Calculated properties

We ran SevenNet-0 (machine-learned potential) on CoNi$_{4}$Al$_{5}$ (space group #156) (at 2 GPa) and found that its average volume per atom is 12.9 Å³/atom. When La$_{2}$YBiTe$_{2}$ (space group #44) is calculated with PET-OMat-S (machine-learned potential), the lowest optical-branch frequency at the BZ center (negative for an imaginary mode) is 39.57 cm⁻¹. We ran SevenNet-l3i5 (machine-learned potential) on CuAgGeS$_{3}$ (space group #8) and found that its formation energy per atom is -0.27 eV/atom. When YScAu$_{2}$Pb$_{2}$ (space group #156) is calculated with rev-vdW-DF2, the average volume per atom is 23.7 Å³/atom. We ran r2SCAN+D3(BJ) on C10H12Br2CuN4O2 (space group P-1) (remark: without LO-TO splitting) and found that its maximum zone-center phonon frequency (no LO-TO splitting) is 3223 cm⁻¹. We ran DFT-PBEsol on Ta3ZnN (space group Cmcm) (at 2 GPa) and found that its average volume per atom is 13.9 Å³/atom. We ran DFT (LDA) on TiGa$_{7}$ (space group #225) (-1% biaxial strain in the (001) plane) and found that its DOS within ~0.2 eV of E$_{F}$ is 0.533 states/eV per atom. In the lab, TiO2 (anatase, I41/amd) shows an electron mass of 1 m_e (smallest effective mass, slightly oxygen-deficient). When pyrite titanium dioxide is calculated with M06-SX, the electron effective mass is 0.76 m_0. When Rb$_{2}$MgMnF$_{6}$ (space group #123) (+1.5% biaxial strain in the (001) plane) is calculated with DFT-PBEsol (remark: not the ground state), the largest atomic spin magnetic moment is 4.103 μB, the elastic strain energy is 2.413 meV atom⁻¹ and the mean in-plane stress (negative in compression) is 1.832 GPa. We ran DFT-PBEsol on intermetallic FeIrPt6 (space group No. 139) (+1% isotropic strain within the (001) plane) and found that its DOS within ~0.2 eV of E$_{F}$ is 0.906 states/eV per atom, its spin polarization near the Fermi level is 11.27 %, its largest atomic spin magnetic moment is 3.134 μB, its magneto-crystalline anisotropy energy per atom (positive values indicate an easy axis) is -0.398 meV atom⁻¹, its MAE per unit volume (positive for easy-axis anisotropy) is -4.352 MJ/m³ and its orbital part of the moment on the most strongly magnetic element is 0.073 μB. We ran MACE-MPA-0 (machine-learned potential) on K$_{3}$TaSeTe$_{3}$ (space group #160) (+0.5% uniaxial strain along [0001]) and found that its average volume per atom is 39.8 Å³/atom. We ran DFT-PBEsol on VZnGa (space group #194) (at 1.5 GPa) and found that its DOS within ~0.2 eV of E$_{F}$ is 0.619 states/eV per atom, its spin polarization near the Fermi level is 43.63 %, its largest atomic spin magnetic moment is 0.933 μB, its magneto-crystalline anisotropy energy per atom (positive values indicate an easy axis) is -0.067 meV atom⁻¹, its MAE per unit volume (positive for easy-axis anisotropy) is -0.779 MJ/m³ and its orbital part of the moment on the most strongly magnetic element is -0.014 μB. When AuCd$_{4}$ (space group #87) (on the lattice of AuAg4) is calculated with WC, the DOS within ~0.2 eV of E$_{F}$ is 0.283 states/eV per atom. In experiments on ZrTe2 (P-3m1), the density is 6.38 g/cm³. When zirconium ditelluride (space group #166) is calculated with r2SCAN+D3(BJ), the density is 6.114 g cm⁻³, the average nearest-neighbor distance is 2.903 Å, the a is 3.983 Å, the c-axis length is 41.10 Å and the average of the 3 shortest interatomic distances from the Te site is 2.903 Å. We ran SevenNet-0 (machine-learned potential) on ordered Ir$_{2}$Si$_{0.5}$Ge$_{0.5}$ (space group #31) (remark: doubtful: it relaxed to a cell whose proportions differ from the given one's by over 8%) and found that its formation energy per atom is -0.28 eV/atom. In experiments on CS2 (Cmce) at ambient pressure, the highest zone-centre phonon is 1530 cm⁻¹ (ATR infrared). When carbon disulfide (space group #136) (at 2 GPa) is calculated with rVV10 (remark: without LO-TO splitting), the maximum zone-center phonon frequency (no LO-TO splitting) is 1479 cm⁻¹. When SrPtF$_{6}$ (space group #225) (+1.5% biaxial strain in the (001) plane) is calculated with DFT-PBEsol (remark: doubtful), the electron effective mass is 1.65 m_0. When monoclinic Cr$_{5}$Te$_{8}$ is calculated with MACE-MPA-0 (machine-learned potential), the formation energy per atom is -0.24 eV/atom. We ran HSE12s on C16H10HgN4O2 (space group P-1) and found that its calculated band gap is 2.63 eV. When RaSr2Hg6As6 (space group P-31m) is calculated with PET-MAD-S 1.6 (machine-learned potential), the bulk modulus is 45 GPa. We ran DFT-r2SCAN on Ca8Pd (space group Fm-3m) and found that its formation energy per atom is -0.18 eV/atom. We ran DFT-PBEsol on UVC$_{2}$ (space group #62) (+1.5% uniaxial strain along [001]) and found that its DOS within ~0.4 eV of E$_{F}$ is 0.935 states/eV per atom, its elastic strain energy is 2.920 meV atom⁻¹ and its stress along the uniaxial loading direction (positive for tension) is 5.384 GPa. We ran DFT-PBEsol on CsK$_{2}$MnSe$_{4}$ (space group #121) and found that its largest atomic spin magnetic moment is 1.836 μB. When Mn5B6 (space group Cmmm) (spins ferromagnetic) is calculated with DFT-HSE06 (remark: doubtful), the average volume per atom is 8.7 Å³/atom. When C$_{9}$H$_{5}$N (space group #2) (+1.5% biaxial strain in the (001) plane, other dimensions held) is calculated with r2SCAN+rVV10, the electron effective mass is 2.14 m_0. We ran DFT-HSE06 on LuAuO$_{2}$ (space group #166) and found that its a is 3.483 Å, its c-axis length is 18.19 Å, its density is 10.53 g cm⁻³ and its average nearest-neighbor distance is 2.081 Å. We ran DFT-PBEsol on spinel NiIn$_{2}$O$_{4}$ (spins alternating (001) planes) and found that its average volume per atom is 12.6 Å³/atom. We ran PET-MAD-S 1.6 (machine-learned potential) on In$_{3}$GaNSb$_{3}$ (space group #6) and found that its formation energy per atom is -0.05 eV/atom. We ran PET-MAD-S 1.6 (machine-learned potential) on MgGeTe2 (space group P4/mmm) and found that its average volume per atom is 26.6 Å³/atom. When LaCuSb$_{2}$O$_{7}$Cl (space group #123) is calculated with HSE12s, the net spin moment is 0.08 Bohr magnetons per atom. We ran DFT-r2SCAN on Ti2TaSn (space group P42/mmc) (-1% biaxial strain in the (001) plane) and found that its average volume per atom is 17.9 Å³/atom. We ran DFT-PBEsol on BaNi$_{2}$Si (space group #194) and found that its a is 4.020 Å, its c-axis length is 10.97 Å, its density is 6.116 g cm⁻³ and its average nearest-neighbor distance is 2.529 Å.